| compound | symmetry | case | experiment | method | remark | result |
|---|---|---|---|---|---|---|
| Y2PtSi3 | Fmmm, no. 69 | Lu-on-Y substitution (next to 4 Pt and 8 Si), 1 of 8 replaced | - | OFR2 | - | N(E) within ~0.4 eV of EF 0.346 states/eV per atom |
| B19 TiAu | - | - | ordered moment 0.15 μB (for Ti, at 2 K, by neutron diffraction, on a polycrystal) | HISS | - | N(E) within ~0.4 eV of EF 0.487 states/eV per atom; spin polarization ratio near the Fermi energy -9.61 %; max. atomic spin moment ms 1.212 μ_B |
| Ni6Zn2C | P4/mmm, no. 123 | N-on-C substitution, 1 of 4 replaced | - | HSE06 hybrid DFT | - | N(E) within ~0.4 eV of EF 0.285 states/eV per atom |
| MgZn2-type CaCd2 | - | Na-on-Ca substitution, 1 of 12 replaced | - | optB88-vdW | - | N(E) within ~0.4 eV of EF 0.472 states/eV per atom |
| Ba4PtPdBr2 | P2/m, no. 10 | - | - | r2SCAN+SOC | - | N(E) within ~0.4 eV of EF 0.524 states/eV per atom |
| Nb3S4 | P6_3/m, no. 176 | Al-on-Nb substitution, 1 of 12 replaced | - | HSE06 hybrid DFT | - | N(E) within ~0.4 eV of EF 0.146 states/eV per atom |
| Sr3ScTa2O9 | P-3m1, no. 164 | Ba-on-Sr substitution (site 2 of 2), 1 of 6 replaced | - | r2SCAN+SOC | - | N(E) within ~0.4 eV of EF 0.186 states/eV per atom |
| body-centered cubic Au | - | Nb substitutional, 1 of 32 replaced | - | HSE06 hybrid DFT | doubtful: a missing or small moment may come from starting with too little spin, or none | N(E) within ~0.4 eV of EF 0.283 states/eV per atom |
| Sr2TiAlO6 | Fm-3m, no. 225 | La-on-Sr substitution, 1 of 8 replaced | - | r2SCAN+SOC | - | N(E) within ~0.4 eV of EF 0.399 states/eV per atom |
| AgCu3Al12 | Fmmm, no. 69 | Mn-on-Cu substitution (next to 4 Ag and 8 Al), 1 of 6 replaced | - | r2SCAN+rVV10 | - | N(E) within ~0.4 eV of EF 0.312 states/eV per atom; spin polarization ratio near the Fermi energy -9.63 %; total spin magnetic moment of the cell 3.451 μ_B; max. atomic spin moment ms 3.511 μ_B |
| FeRh5Pt4 | P4/mmm, no. 123 | Ni-on-Pt substitution (site 2 of 2), doped with 12.5% nickel | - | DFT (PBEsol) | not the ground state | N(E) within ~0.4 eV of EF 1.468 states/eV per atom; spin polarization ratio near the Fermi energy 1.17 %; total spin magnetic moment of the cell 5.761 μ_B; max. atomic spin moment ms 2.384 μ_B |
| Hf4Cu11Ni | Cm, no. 8 | - | - | r2SCAN meta-GGA | - | N(E) within ~0.4 eV of EF 0.453 states/eV per atom; energy of mixing ΔE_mix (reference states: HfNi3 and HfCu3, both in space group Pmmn) -0.595 meV per atom |
| Hf3Co4Ge4 | Immm | - | - | HSE06 hybrid DFT | - | N(E) within ~0.4 eV of EF 0.382 states/eV per atom |
| Ag7Cu | Fm-3m, no. 225 | Zn-on-Cu substitution, 1 of 4 replaced | - | SCAN+rVV10 | - | N(E) within ~0.4 eV of EF 0.259 states/eV per atom |
| MgAu6Zn5 | C2/m, no. 12 | neutral interstitial N atom, supercell size: 24 atoms | - | r2SCAN meta-GGA | - | N(E) within ~0.4 eV of EF 0.236 states/eV per atom |
| Y8C4Bi | C2/m, no. 12 | - | - | HSE12s | - | N(E) within ~0.4 eV of EF 0.610 states/eV per atom |
| Lu2Ir2O7 | Fd-3m, no. 227 | neutral Lu antisite on the Ir site, supercell size: 44 atoms | - | BLYP | - | N(E) within ~0.4 eV of EF 0.441 states/eV per atom |
| CaIn6Sn | P4/mmm | neutral Ca vacancy, 32-atom cell | - | HSE06 hybrid DFT | doubtful | N(E) within ~0.4 eV of EF 0.381 states/eV per atom |
| Y6In2C | Fm-3m | P substituting for C, 1 in 4 | - | HSE06 hybrid DFT | - | N(E) within ~0.4 eV of EF 0.608 states/eV per atom |
| Ag5Al3 | P-4m2 | - | - | r2SCAN meta-GGA | - | N(E) within ~0.4 eV of EF 0.248 states/eV per atom |
| Ti3In | Fm-3m | - | - | r2SCAN+rVV10 | - | N(E) within ~0.4 eV of EF 0.869 states/eV per atom; spin polarization ratio near the Fermi energy -22.28 %; max. atomic spin moment ms 1.600 μ_B |
| AgZn2MnS4 | I-42m, no. 121 | Ga-on-Zn substitution, 1 of 8 replaced | - | DFT (PBEsol) | - | N(E) within ~0.4 eV of EF 0.267 states/eV per atom; spin polarization ratio near the Fermi energy 99.32 %; total spin magnetic moment of the cell 17 μ_B; max. atomic spin moment ms 3.682 μ_B |
| WO2 | Fm-3m, no. 225 | Sc-on-W substitution, 1 of 8 replaced | - | SCAN+rVV10 | - | N(E) within ~0.4 eV of EF 1.055 states/eV per atom |
| La2ScPt4Ga3 | P-4m2 | - | - | BEEF-vdW | - | N(E) within ~0.4 eV of EF 0.716 states/eV per atom |